Simulation summary

[HSE12] tetragonal BeCu2GeS4 (I-42m, #121), using the BeCu2SiS4 cell parameters: calculated min. direct gap = 2.325 eV
[DFT-PBEsol] tetragonal Mg2S4SeZn3 (I-4m2, #119): calculated min. direct gap = 2.297 eV
[HISS] Ca6ZrSe8 (Fm-3m): calculated min. direct gap = 2.955 eV
[B3LYP] rutile GeO2 (P42/mnm): calculated min. direct gap = 3.650 eV; vs experimental value: band gap 4.68 eV (rutile)
[GW (G₀W₀@r²SCAN)] tetragonal BeCdSSe (P-4m2, #115): calculated min. direct gap = 3.013 eV
[hybrid DFT (HSE06)] RbTlInNbTe4 (I222): calculated min. direct gap = 1.689 eV
[hybrid DFT (HSE06)] cubic Au3TaTe4 (P-43m, #215): calculated min. direct gap = 1.995 eV
[DD-RSH-CAM] rhombohedral GaIn3N7Sc3 (R3m, #160) (remark: doubtful: the step to a band edge, which was taken from another method's bands, may not hold here): calculated min. direct gap = 2.244 eV
[DFT-PBEsol] monoclinic BaSn2SrTe4 (P2/m, #10): calculated min. direct gap = 1.103 eV
[MVS] monoclinic BeBrCl2Cs (Cc, #9), uniaxial strain ε = -1.2% along [100]: calculated min. direct gap = 6.590 eV
[TASK] monoclinic Br3ClCsInRb2 (Pm, #6): calculated min. direct gap = 5.170 eV
[DFT (r2SCAN)] tetragonal zirconium dioxide, +4.5% shear, axes [100] and [001]: calculated min. direct gap = 4.700 eV; vs experimental value: ZrO2 (tetragonal, P42/nmc): smallest direct gap 5.87 eV (film, nanostructure, 5 nm layers in Al2O3 nanolaminate, Al2O3 absorption subtracted, optical transmission and reflection)
[M06] K2PtS2 (Immm), +2% biaxial strain in the (010) plane: calculated min. direct gap = 4.048 eV
[AM05] Rb2CdGeS4 (I-4), on the lattice of K2CdGeS4: calculated min. direct gap = 2.345 eV
[DFT (LDA)] trigonal Cl6CsGaPb (P312, #149), using the CsPbInCl6 cell parameters: calculated min. direct gap = 3.389 eV
[DFT (r2SCAN)] monoclinic P3SbSi2Zn2 (C2, #5), using the Cd2Si2P3Sb cell parameters: calculated min. direct gap = 1.030 eV
[hybrid DFT (HSE06)] Ba3TiSn2O9 (P-3m1): calculated min. direct gap = 4.591 eV
[HSE06+D3(BJ)] α-Bi2SeO5 (Aem2), +0.8% biaxial strain in the (100) plane: calculated min. direct gap = 4.137 eV
[DFT-PBEsol] tetragonal Al3BN2P2 (P-4m2, #115), at p = 4 GPa: calculated min. direct gap = 0.303 eV
[HISS] CaPdSb2O6 (R3): calculated min. direct gap = 2.715 eV
[hybrid DFT (HSE06)] orthorhombic Al2NP (Pmn2_1, #31), +3% (001) biaxial strain, out-of-plane dimension fixed: calculated min. direct gap = 0.950 eV
[r²SCANh+SOC] cubic Ba2O6SbSc (Fm-3m, #225), +2.25% (001) biaxial strain: calculated min. direct gap = 4.910 eV; vs experimental value: unstrained Ba2O6SbSc (Fm-3m): band gap 4.2 eV (powder, diffuse reflectance)
[HSE06+D3(BJ)] monoclinic S5SeZr3 (Cm, #8), using the Sn3S5Se cell parameters: calculated min. direct gap = 1.445 eV
[PBEsol+D3] trigonal CaMg2Se3 (P-3m1, #164), using the CaMg2S3 cell parameters: calculated min. direct gap = 3.069 eV
[GW (G₀W₀@HSE06)] tetragonal O4SnZr (I4_1md, #109): calculated min. direct gap = 4.641 eV
[hybrid DFT (HSE06)] cubic AlHfLiPt (F-43m, #216), using the LiHfPtIn cell parameters: calculated min. direct gap = 2.290 eV
[GW (G₀W₀@r²SCAN)] InAl4Sb5 (I-4): calculated min. direct gap = 2.045 eV
[HISS] SrMgS2O8 (R-3), -1.5% biaxial strain in the (0001) plane: calculated min. direct gap = 9.589 eV, energy relative to the unstrained structure = 2.250 meV/atom, half-trace of the in-plane stress tensor (compression negative) = -2.083 GPa
[HISS] rhombohedral CdS3Te2Zn4 (R3m, #160), -0.75% (11-20) biaxial strain: calculated min. direct gap = 1.675 eV, energy relative to the unstrained structure = 0.967 meV/atom, half-trace of the in-plane stress tensor (compression negative) = -0.860 GPa
[hybrid DFT (HSE06)] rhombohedral NaSe2Tl (R-3m, #166): calculated min. direct gap = 0.926 eV
[DD-r²SCANH] monoclinic CdGeSe4SnZn (Pm, #6): calculated min. direct gap = 1.587 eV
[SG4] SrCaNBr (P-3m1), on the lattice of SrCaNI: calculated min. direct gap = 1.853 eV